According to r2SCAN+rVV10, Na2TeO3 in P2_1/c, no. 14 has a mean mass of the heavier carrier of 1.19 mₑ and a ratio of the heavier carrier's mean mass to the lighter one's of 1.02. According to r2SCAN, of the electrons alone, at long wavelengths, Hg2GeTe4 in I-4, no. 82 has a birefringence of 0.080 and a refractive index of 3.640. At the r2SCAN meta-GGA level, Ti3Tc in Fm-3m, no. 225 shows a density of 6.28 g/cm³, an energy above competing phases of 81 meV/atom, a cohesive energy of 5.32 eV/atom and a states at Fermi level of 1.07 per eV per atom. Experiment gives ZnP2 (P43212) a density of 3.51 g/cm³ (tetragonal). At the r2SCAN meta-GGA level, alpha-ZnP2 in P4_32_12, no. 96 shows a density of 3.59 g/cm³, an energy above competing phases of -122 meV/atom and a cohesive energy of 3.08 eV/atom. At the r2SCAN meta-GGA level, Ni2P in Fm-3m, no. 225 shows a width of the hyperbolic range of photon energy of 0.00 eV, a chroma C* of 5, a lightness L* of 71, a redness a* of 4, a yellowness b* of -1 and a least plasma energy over polarisations of 6.79 eV. At the a fit to the RPA's screening (on r2SCAN's bands) level, 4H-PbI2 in P6_3mc, no. 186 shows an inverse range of the screening of 1.11 Å⁻¹. At the r2SCAN meta-GGA level, LaZn2Tl2 in I4/mmm shows a highest vibration at Γ, without the longitudinal shift of 233 cm⁻¹, a lowest optical vibration of 56 cm⁻¹ and a frequency of La in step with its own copies of 66 cm⁻¹. At the r2SCAN+rVV10 level, Th2Sb3Se in P4mm, no. 99 shows a formation energy of -1.22 eV/atom. In the lab, Au5Sn (R32) shows a volume of 17.88 Å³/atom (diffraction). According to r2SCAN meta-GGA, ζ′-Au5Sn has a volume of 18.4 Å³/atom. According to r2SCAN+rVV10, LiCaAcN2 in P3m1, no. 156 has a calculated least direct gap of 1.90 eV. At the HSE06 hybrid DFT level, BaPb2Cl3F3 in P-62m, no. 189 shows a volume of 20.9 Å³/atom. At the r2SCAN meta-GGA level, defect chalcopyrite CdAl2S4 shows a largest coupling of a longitudinal thickness vibration of 1.6 %, a largest longitudinal piezoelectric strain coefficient of 4.9 pC/N, a largest longitudinal piezoelectric stress coefficient of 0.31 C/m², a largest longitudinal piezoelectric voltage coefficient of 71.0 mV m/N, a hydrostatic piezoelectric coefficient of 0.0 pC/N and a largest piezoelectric shear coefficient of 10.2 pC/N.